compound & space group & system & experimental value & method & remark & result \\
\hline
Sr2FeAuO6 & R-3 & Ca substituting for Sr, 1 in 6 & - & HSE06 & not the ground state & theoretical widest gap near the Fermi level 1.334 eV; theoretical gap between filled and empty levels 1.334 eV; net spin moment of the cell 15 μB; largest spin moment on one atom 4.119 μB \\
trigonal ordered Sc$_{0.125}$In$_{0.125}$Al$_{0.75}$N & P3m1 & neutral N vacancy (site 6 of 8), 64-atom cell & - & HSE06 & - & theoretical widest gap near the Fermi level 2.074 eV; theoretical gap between filled and empty levels 0.000 eV \\
monoclinic Sb$_2$AsS$_2$ & C2/m & - & - & HSE06 & - & theoretical widest gap near the Fermi level 0.631 eV; theoretical gap between filled and empty levels 0.631 eV \\
In2Al5Sb7 & I-4m2 & - & - & HSE06 & - & theoretical widest gap near the Fermi level 1.553 eV; theoretical gap between filled and empty levels 1.553 eV \\
Ag2CdSiS2Se2 & C2 & Te substituting for Se, 1 in 8 & - & GW (G0W0@r2SCAN) & - & theoretical widest gap near the Fermi level 1.515 eV; theoretical gap between filled and empty levels 1.515 eV \\
monoclinic Cd$_3$Hg$_2$ZnSe$_6$ & Pm & Al on the Hg site (site 2 of 2), 1 in 4 & - & HSE06 & - & theoretical widest gap near the Fermi level 0.902 eV; theoretical gap between filled and empty levels 0.000 eV \\
rhombohedral ordered Mg$_{0.5}$Cd$_{0.5}$Se$_{0.75}$Te$_{0.25}$ & R3m & - & - & LDA & - & theoretical widest gap near the Fermi level 0.367 eV; theoretical gap between filled and empty levels 0.367 eV \\
hexagonal SrCaNI & P$\bar{6}$m2 & - & - & HSE06 & - & theoretical widest gap near the Fermi level 3.040 eV; theoretical gap between filled and empty levels 3.040 eV \\
orthorhombic perovskite YInO$_3$ & - & Ti on the In site, 1 in 8 & undoped YInO3 (P63cm): band gap 3.8 eV (powder, diffuse reflectance edge) & DD-PBE0 & - & theoretical widest gap near the Fermi level 2.800 eV; theoretical gap between filled and empty levels 2.370 eV; net spin moment of the cell 1 μB; largest spin moment on one atom 0.742 μB \\
orthorhombic TiGeO$_4$ & Pmmm & - & - & DD-r2SCANH & - & theoretical widest gap near the Fermi level 3.665 eV; theoretical gap between filled and empty levels 3.665 eV \\
Mg3N2 & Ia-3 & Sr substituting for Mg, 1 in 24 & undoped Mg3N2 (anti-bixbyite, Ia-3): band gap 2.8 eV & HSE06 & - & theoretical widest gap near the Fermi level 2.377 eV; theoretical gap between filled and empty levels 2.377 eV \\
Na2TlInS4 & P2/m & neutral Na vacancy (site 2 of 2), 32-atom cell & - & rVV10 & doubtful: the moment doesn't fit the electron count, so bands are partly filled on this k-mesh & theoretical widest gap near the Fermi level 0.797 eV; theoretical gap between filled and empty levels 0.000 eV \\
monoclinic Mg$_3$SSe$_2$ & Cc & - & - & HSE06 & - & theoretical widest gap near the Fermi level 3.833 eV; theoretical gap between filled and empty levels 3.833 eV \\
monoclinic Ga$_5$AlAs$_5$Sb & Pm & neutral O interstitial defect, 24-atom cell & - & HSE06 & - & theoretical widest gap near the Fermi level 1.069 eV; theoretical gap between filled and empty levels 1.069 eV \\
orthorhombic AlB$_2$PAs$_2$ & Imm2 & S on the As site, 1 in 18 & - & PBEsol & - & theoretical widest gap near the Fermi level 0.475 eV; theoretical gap between filled and empty levels 0.000 eV \\
monoclinic MgZn$_2$Te$_3$ & P2$_1$ & Au on the Zn site (site 1 of 2), 1 in 8 & - & r²SCAN & - & theoretical widest gap near the Fermi level 1.639 eV; theoretical gap between filled and empty levels 0.000 eV \\
tetragonal Cs$_2$PdHgCl$_6$ & I4/mmm & Rb on the Cs site, 1 in 6 & - & SCAN+rVV10 & - & theoretical widest gap near the Fermi level 1.282 eV; theoretical gap between filled and empty levels 1.282 eV \\
tetragonal Cs$_3$MnF$_7$ & P4/mbm & - & - & r²SCAN & - & theoretical widest gap near the Fermi level 2.772 eV; theoretical gap between filled and empty levels 2.772 eV \\
tetragonal ordered RbMg$_{0.5}$Cd$_{0.5}$F$_3$ & P4/mmm & Bi on the Cd site, 1 in 4 & - & vdW-DF-cx & - & theoretical widest gap near the Fermi level 4.616 eV; theoretical gap between filled and empty levels 0.000 eV \\
cubic Cs$_2$RbAlCl$_6$ & Fm$\bar{3}$m & neutral Rb interstitial, 30-atom cell & - & DD-r2SCANH & - & theoretical widest gap near the Fermi level 4.692 eV; theoretical gap between filled and empty levels 2.878 eV; net spin moment of the cell 1 μB; largest spin moment on one atom 0.475 μB \\
ferroelectric LiNbO$_3$ & R3c & Ge on the Li site, 1 in 8 & undoped LiNbO3 (trigonal, R3c): band gap 4.0 eV & HSE06 & - & theoretical widest gap near the Fermi level 2.418 eV; theoretical gap between filled and empty levels 0.000 eV \\
SnS2 & Fd-3m & Te substituting for S, 1 in 32 & undoped SnS2 (2H): band gap 2.18 eV & N12 & - & theoretical widest gap near the Fermi level 1.018 eV; theoretical gap between filled and empty levels 1.018 eV \\
rhombohedral MnB$_2$GeO$_6$ & R$\bar{3}$ & neutral O vacancy, 40-atom cell & - & HSE06 & - & theoretical widest gap near the Fermi level 4.463 eV; theoretical gap between filled and empty levels 4.463 eV; net spin moment of the cell 20 μB; largest spin moment on one atom 4.628 μB \\
tetragonal TlInTe2 & I4/mcm & - & band gap 0.86 eV (indirect) & r²SCAN & - & theoretical widest gap near the Fermi level 0.919 eV; theoretical gap between filled and empty levels 0.919 eV \\
triclinic Hg$_2$Mo$_2$O$_7$ & P$\bar{1}$ & - & - & rMS-RPBEl & - & theoretical widest gap near the Fermi level 2.649 eV; theoretical gap between filled and empty levels 2.649 eV \\
monoclinic SiO$_2$ & C2/m & Se on the O site (site 2 of 8), 1 in 24 & undoped SiO2 (phase not stated): band gap 8.95 eV & evGW0@PBEsol & - & theoretical widest gap near the Fermi level 7.497 eV; theoretical gap between filled and empty levels 7.497 eV \\
monoclinic LiBa$_2$ReN$_4$ & P2$_1$/m & W on the Re site, 25% W & - & HSE06 & - & theoretical widest gap near the Fermi level 1.519 eV; theoretical gap between filled and empty levels 1.234 eV; net spin moment of the cell 1 μB; largest spin moment on one atom 0.550 μB \\
columbite TiO$_2$ & - & Lu on the Ti site, 1 in 16 & TiO2 (Pbcn): optical gap 3.18 eV (nanostructure, roughly, taken as an indirect gap, at an unstated temperature, by EELS and diffuse reflectance, on a nanocrystalline powder) & LDA & - & theoretical widest gap near the Fermi level 2.590 eV; theoretical gap between filled and empty levels 0.000 eV \\
tetragonal ordered PbS$_{0.5}$Se$_{0.5}$ & P4mm & Au on the Pb site (next to 4 S and 2 Se), 12.5% Au & undoped PbS0.5Se0.5 (alloy, Fm-3m): band gap 0.33 eV (300 K) & HSE06 & - & theoretical widest gap near the Fermi level 0.652 eV; theoretical gap between filled and empty levels 0.000 eV \\
pyrite-type PdN$_2$ & - & - & - & HISS & - & theoretical widest gap near the Fermi level 1.740 eV; theoretical gap between filled and empty levels 1.740 eV \\
monoclinic NaScAs$_2$O$_7$ & C2 & neutral O vacancy (site 2 of 4), 33-atom cell & - & RS-DDH & - & theoretical widest gap near the Fermi level 6.252 eV; theoretical gap between filled and empty levels 6.252 eV \\
orthorhombic ordered Cd$_{0.4}$Hg$_{0.6}$S$_{0.6}$Se$_{0.4}$ & Imm2 & neutral Li interstitial defect, 30-atom cell & - & HSE06 & - & theoretical widest gap near the Fermi level 0.634 eV; theoretical gap between filled and empty levels 0.000 eV \\